Task: estimate the r2SCAN+rVV10 result for Zr₂HS₃Br₃ (P1).
Answer: net magnetization 0.0 μB per atom

Q: What does r2SCAN give for ordered Na₀.₅Li₀.₅CuO₂ (P1̄)?
A: The static dielectric constant κ is 14.

Q: What does linear response in PBEsol give for MgSr (Pm3̄m)?
A: The electron-phonon interaction constant λ is 0.32.

Measurements on Hg2GeSe4 (I-4) find a volume of 25.93 Å³/atom (diffraction).
Q: What does r2SCAN give for Hg₂GeSe₄ (I4̄)?
A: The volume per atom is 27 Å3/atom.

Q: What does a learned potential, quasi-harmonic to first order, on a structure that the potential relaxed and DFT didn't give for PdCeGe (Pnma)?
A: The orientationally averaged coefficient of linear thermal expansion α at 300 K from a machine-learned interatomic potential is 13.9 ppm/°C, the Grüneisen parameter γ at 300 K (MLIP) is 2.02, the thermal pressure coefficient αK_T at 300 K (MLIP) is 3.93 MPa/K, the axial thermal expansivity along a at T = 300 K using a machine-learned force field is 25.6 ppm/°C, the αb (300 K, MLIP) is 9.1 ppm/°C and the MLIP-predicted c-axis CTE at 300 K is 6.9 ppm/°C.

Task: estimate the r2SCAN, from the optical spectrum result for HgCu₂Zr (Fm3̄m).
Answer: plasma frequency ωp of the free electrons 4.41 eV

Task: estimate the r2SCAN result for Al₂PaYC₃ (P2/m).
Answer: √⟨v_F²⟩ 3.81 10⁵ m/s

Task: estimate the r2SCAN result for AgC₂O₂ (C2/m).
Answer: ρ 4.08 g/cm^3, decomposition energy (negative if stable) 419 meV/atom and cohesive energy per atom 5.16 eV/atom

Q: What does PET-OMAD, anharmonic (SCPH), on a structure that the potential relaxed and DFT didn't give for Cd₂Rb (P6₃/mmc) (temperature: 100)?
A: The minimum static SCPH frequency in the supercell at 100 K with a machine-learning interatomic potential is 14 cm^-1, the static-limit frequency of the lowest-lying mode that doubles the unit cell, from SCPH at 100 K with a machine-learned force field is 16 cm^-1, the static frequency of the lowest Γ-point optical phonon at 100 K from SCPH with a machine-learned potential is 37 cm^-1, the anharmonicity measure σ including zero-point motion at 100 K from SCPH with a machine-learned potential is 0.46, the SCPH atomic volume at 100 K using a machine learning interatomic potential is 31.13 Å3/atom and the MLIP-based SCPH lattice vibrational free energy at 100 K is -3.8 meV/atom.

Task: estimate the r2SCAN+rVV10 result for LiTlSb2 (P4/mmm).
Answer: decomposition energy (negative if stable) 62 meV/atom and electronic density of states at the Fermi level N(EF) 0.30 per eV per atom

Task: estimate the the Wannier-Mott model (on r2SCAN's masses and permittivity) result for Ga2Se5 (P-1).
Answer: exciton radius in the hydrogenic Wannier-Mott model 9.6 Å and Eb (Wannier-Mott) 0.110 eV

Q: What does r2SCAN give for KCaCO₃F (P6̄m2)?
A: The static dielectric constant κ is 7.

Q: What does r2SCAN give for BaIn2Pb2 (I4/mmm)?
A: The hyperbolic window width ΔE is 0.00 eV, the CIE 1976 a,b chroma is 1, the L* value is 82, the red–green coordinate a* is 0.00, the b* value is -1 and the smallest principal plasma frequency ħω_p is 4.07 eV.

Task: estimate the r2SCAN+rVV10 result for Cd₂LiAsI₂ (I4̄m2).
Answer: E_f -0.7 eV/atom

Q: What does phonons alone in r2SCAN, at 300 K give for Ba2PtIrN2 (P4/mmm)?
A: The electron MFP at 300 K from r²SCAN is 34.6 nm.

Q: What does r2SCAN+rVV10 give for BiAu₂Cs₄P (Amm2)?
A: The ρ is 6.33 g/cm^3, the decomposition energy (negative if stable) is 18 meV/atom and the cohesive energy per atom is 2.66 eV/atom.

Q: What does r2SCAN give for La₂NI₂Br (Ibam)?
A: The high-frequency dielectric constant ε∞ (r2SCAN) is 5.11.

Q: What does PBEsol give for TcTi₂ (I4/mmm)?
A: The E_f is -0.3 eV/atom.

Q: What does r2SCAN give for ordered BaZr₀.₆Ti₀.₄O₃ (R3̄m)?
A: The electronic contribution to the dielectric constant is 4.99, the wavenumber of the lowest optical phonon at the Γ point is 81 cm^-1, the highest zone-centre vibrational frequency including the LO shift is 796 cm^-1 and the average frequency of the IR-active modes is 124 cm^-1.

Task: estimate the r2SCAN, of the electrons alone, at long wavelengths result for NiP₈ (P1).
Answer: refractive index (RI) 4.374 and optical anisotropy Δn 0.768

Task: estimate the the Bethe-Salpeter equation (on r2SCAN's bands) result for K₂Ge₃O₇ (P4̄2₁m) (gap: G0W0).
Answer: S1 exciton binding energy (BSE) 1.012 eV, E(first bright exciton) − E(S1) 0.000 meV, energy difference ΔE between the first non-dark singlet state and the lowest singlet state 0.000 meV, total oscillator strength f_tot of the first bright exciton 0.41 per nm³, oscillator strength of the first bright exciton along its strongest polarization direction 0.6 per nm³ and exciton singlet–triplet splitting 262.4 meV

Task: estimate the r2SCAN result for TiLaSi₃ (P6₃/mmc).
Answer: r2SCAN electron-phonon resistivity at 300 K in the lowest-resistivity direction 23.77 μΩ·cm, resistivity anisotropy ρ_max/ρ_min (r2SCAN) 1.06, phonon-limited resistivity at 77 K from the Ziman formula (r2SCAN) 2.14 μΩ·cm, phonon-limited temperature coefficient of resistivity α (r2SCAN, 300 K) 0.41 % per K, Drude momentum relaxation time at T = 300 K calculated with r²SCAN 22.7 fs and ħω_p (r²SCAN) 2.98 eV

Q: What does r2SCAN give for NbH (Cccm)?
A: The net magnetization is 0.0 μB per atom.

Task: estimate the HSE06 result for antifluorite Na₂Te.
Answer: calculated E_gap 2.9 eV